Simulation summary

With DFT (r2SCAN), we obtain for rock-salt CaS (Fm-3m, #225) a bulk modulus B of 62 GPa. Experiment gives CaS (Fm-3m) a bulk modulus of 64 GPa (high-pressure equation of state). Calculations on Co2Ni3 intermetallic (I4/mmm, #139) with DFT (r2SCAN) yield a DOS at EF of 0.73 per eV per atom. With r²SCAN+rVV10, we obtain for Ba4TiP4 (barium titanium phosphide) (P-43n, #218) an atomic volume of 31.7 Å3/atom. In experiments on it, the volume is 31.70 Å³/atom (diffraction). Calculations on HfMoMn4 (F-43m) with DFT (r2SCAN) yield a main component Vzz of the EFG tensor at Hf of 4.78 ×10²¹ V/m², an EFG asymmetry (Hf) of 0.56, an unsigned quadrupole coupling constant (QCC) of Hf of 390 MHz, a highest pure quadrupole resonance frequency of hafnium of 80.8 MHz, a main component Vzz of the EFG tensor at Mo of -1.27 ×10²¹ V/m² and an EFG asymmetry (Mo) of 0.83. With DFT (r2SCAN), we obtain for Ba2(CN2)F2 (P-3m1) an average Bader charge of Ba of 1.66 e, an average Bader charge of C of 1.66 e, an average Bader charge of N of -1.63 e and an average Bader charge of F of -0.86 e. Calculations on Sc3Te (Pnma) with DFT (r2SCAN) yield a main component Vzz of the EFG tensor at Te of -7.53 ×10²¹ V/m² and an EFG asymmetry (Te) of 0.13. With DFT (r2SCAN), we obtain for RhPd6Ag (C2/m) a Fermi-level DOS projected onto Rh 4d orbitals (per eV per Rh atom) of 1.58, a Fermi-level DOS projected onto Pd 4d orbitals (per eV per Pd atom) of 0.91 and a Fermi-level DOS projected onto Ag 4d orbitals (per eV per Ag atom) of 0.13. With DFT (r2SCAN), we obtain for BaIr5Si3 (barium iridium silicide) (Cmcm, #63) an enthalpy of formation of -0.63 eV/atom. Calculations on ScMoB4 (P6/mmm) with DFT (r2SCAN) yield a ⟨V_Bader⟩(Sc) of 9.2 Å³, a ⟨V_Bader⟩(Mo) of 11.8 Å³ and a ⟨V_Bader⟩(B) of 8.6 Å³. With r²SCAN+rVV10 shifted to the HSE06 gap, we obtain for C2H7NS (Cc) a refractive index at 589 nm for light polarized at 14° to a of 1.73, a refractive index nb at 589 nm of 1.73 and a refractive index n for 589 nm light polarised at 24° to the c axis of 1.75. Calculations on RbPd2O3 (rubidium palladium oxide) (R-3m, #166) with DFT (r2SCAN) yield an unsigned quadrupole coupling constant (QCC) of O of 2.90 MHz and a highest pure quadrupole resonance frequency of oxygen of 0.768 MHz. With DFT (r2SCAN), we obtain for La2InGa intermetallic (P4/mmm, #123) an atomic volume of 28.9 Å3/atom. With r²SCAN+U, we obtain for CeNiNpO6 (cerium nickel neptunium oxide) (P-31c, #163) a separation of the two highest valence bands in the VBM spin channel of 0.00 eV and a depth of the opposite-spin valence-band top below the VBM of 0.22 eV. With DFT (r2SCAN), we obtain for Y3O4Cl (Cmcm, #63) an energy separation between the two highest valence bands of 0.00 eV. Calculations on ZnUF6 (C2/m) with r²SCAN+U yield a net spin moment of 0.25 μB/atom. Calculations on TaMnB (P-62m) with DFT (r2SCAN) yield a DOS at EF of 0.35 per eV per atom. Calculations on C12H10BrCuN6 (P-1) with r²SCAN+rVV10 yield an electron effective mass at 14° from [011] of 1.1 m_0, an electron effective mass at 7° from [11−1] of 3.9 m_0 and an electron effective mass at 24° from [101] of 6.1 m_0. With r²SCAN with spin–orbit coupling, we obtain for (NH4)2NaCrF6 (Fm-3m, #225) a local orbital moment on Cr for spin quantisation along the a axis of -0.025 Bohr magnetons. Calculations on ZnIrCl6 (zinc iridium chloride) (C2, #5) with r²SCAN+rVV10 yield an atomic volume of 22.4 Å3/atom. Calculations on Cs4KZn3F12 (cesium potassium zinc fluoride) (Im-3m, #229) with DFT (r2SCAN) yield a plasma energy of 0.63 eV, a √⟨v_F²⟩ of 1.01 ×10⁵ m/s, an interconnect figure of merit ρλ of 137 ×10⁻¹⁶ Ω m² and a transport spin polarisation of -100 %. Calculations on SrAu5Ga2 (Immm) with DFT (r2SCAN) yield an atomic volume of 20.4 Å3/atom. Calculations on ZrSi2-type LuGe2 with DFT (r2SCAN) yield an imaginary dielectric function ε2 (interband only) at 0.5 eV of 68, an imaginary dielectric function ε2 (interband only) at 0.75 eV of 42, an imaginary dielectric function ε2 (interband only) at 1 eV of 23, an imaginary dielectric function ε2 (interband only) at 1.25 eV of 23, an imaginary dielectric function ε2 (interband only) at 1.5 eV of 23 and an imaginary dielectric function ε2 (interband only) at 2 eV of 14. Calculations on Ca4MgIr intermetallic (C2/c, #15) with DFT (r2SCAN) yield an average Bader charge of Ca of 1.13 e, an average Bader charge of Mg of -2.05 e and an average Bader charge of Ir of -2.49 e. With r²SCAN+rVV10, we obtain for KTl2BS3 (P21/m, #11) a B–S nearest-neighbor distance of 1.81 angstrom, a Tl–S nearest-neighbor distance of 2.99 angstrom and a K–B nearest-neighbor distance of 3.19 angstrom. Calculations on Y2Cr4Ga3C3 (yttrium chromium gallium carbide) (C2/c, #15) with DFT (r2SCAN) yield a fractional change in magnetic moment per fractional change in volume of 1.55 and an incompressibility K of 127 GPa. With r²SCAN+U+rVV10, we obtain for NH4CrF4 (P42/mbc, #135) an enthalpy of formation of -1.83 eV/atom. Calculations on BiSb2 (bismuth antimonide) (P-3m1, #164) with r²SCAN+rVV10 yield an enthalpy of formation of 0.00 eV/atom. Calculations on NiTi2O5 (nickel titanium oxide) (Cmcm, #63) with r²SCAN+U shifted to the HSE06 gap yield a n(0) of 2.22, a high-frequency dielectric constant of 4.92, a real part of the complex refractive index at 589 nm of 2.31, a Δn(λ → ∞) of 0.114, a birefringence (λ = 589 nm) of 0.124 and an Abbe no. of 18. With r²SCAN+rVV10, we obtain for Cs2Rb2CdP2 (cesium rubidium cadmium phosphide) (R-3m, #166) a ΔE_hull of 0.0 meV/atom, an atomization energy per atom of 2.12 eV/atom and a density of 3.45 g/cm^3. Calculations on LaY2ZrN4 (lanthanum yttrium zirconium nitride) (P2/m, #10) with DFT (r2SCAN) yield a Fermi-level DOS projected onto La 5d orbitals (per eV per La atom) of 0.20, a Fermi-level DOS projected onto La 4f orbitals (per eV per La atom) of 0.042, a Fermi-level DOS projected onto Y 4d orbitals (per eV per Y atom) of 0.23, a Fermi-level DOS projected onto Zr 4d orbitals (per eV per Zr atom) of 0.34 and a Fermi-level DOS projected onto N 2p orbitals (per eV per N atom) of 0.059. Calculations on TlIn5Br6 (thallium indium bromide) (C2/m, #12) with r²SCAN+rVV10 yield a ⟨V_Bader⟩(Tl) of 32.7 Å³, a ⟨V_Bader⟩(In) of 31.4 Å³ and a ⟨V_Bader⟩(Br) of 38.9 Å³. With r²SCAN+rVV10, we obtain for RbH2SeI (Pmma, #51) a ⟨V_Bader⟩(Rb) of 30.1 Å³, a ⟨V_Bader⟩(H) of 7.8 Å³, a ⟨V_Bader⟩(Se) of 37.7 Å³ and a ⟨V_Bader⟩(I) of 55.9 Å³.